Computed values

ZrPdSb (Pnma); DFT-r2SCAN; mean atomic volume: 20 Å³/atom; vs experiment: volume = 19.17 Å³/atom (diffraction)
zirconium nitride Zr$_{7}$N$_{6}$ (R-3); DFT-r2SCAN; mean atomic volume: 13 Å³/atom
hafnium titanium molybdenum oxide HfTiMoO$_{7}$ (Cmcm); DFT-r2SCAN; mean atomic volume: 13 Å³/atom
vanadium dioxyfluoride (Cmcm); r2SCAN+U; mean atomic volume: 14 Å³/atom
ThMo$_{6}$Se$_{2}$S$_{6}$ (R-3); DFT-r2SCAN; mean atomic volume: 19 Å³/atom
strontium lanthanum bismuth selenide Sr$_{3}$La$_{3}$Bi$_{2}$Se$_{4}$ (P-3m1); rev-vdW-DF2; mean atomic volume: 32 Å³/atom
thallium silver aluminum fluoride TlAgAlF$_{7}$ (Imma); r2SCAN+rVV10; mean atomic volume: 16 Å³/atom
ThCuSiTe (P4/nmm); DFT-r2SCAN; mean atomic volume: 23 Å³/atom